Calculated properties

DFT (PBE) predicts that Sc3In2N5 in C2/m has a bulk modulus K of 181 GPa.

PET-OMat-S (machine-learned potential) predicts that Mn2Pt in No. 71 (remark: not the ground state) has a bulk modulus K of 180 GPa.

PET-OMat-S (machine-learned potential) gives InLi3 in No. 225 (cell parameters taken from Li3Hg) a bulk modulus K of 29 GPa.

PET-MAD-S 1.6 (machine-learned potential) predicts that Al3NP2 in No. 156 has a bulk modulus K of 97 GPa.

PET-OMat-S (machine-learned potential) predicts that Al2LaN3 in No. 164 has a bulk modulus K of 160 GPa.

DFT (PBE) gives wurtzite InSb a bulk modulus K of 37 GPa. As measured, InSb (zincblende, F-43m) has a bulk modulus of 46.5 GPa (ultrasonic).

PET-OMat-S (machine-learned potential) predicts that Cd3ZnN in Pm-3m has a bulk modulus K of 56 GPa.

optB86b-vdW gives 3C-SiC in No. 216 a bulk modulus K of 215 GPa. In the lab, it shows a bulk modulus of 221 GPa (zinc-blende (B3, 3C), powder, 300 K, in situ synchrotron XRD).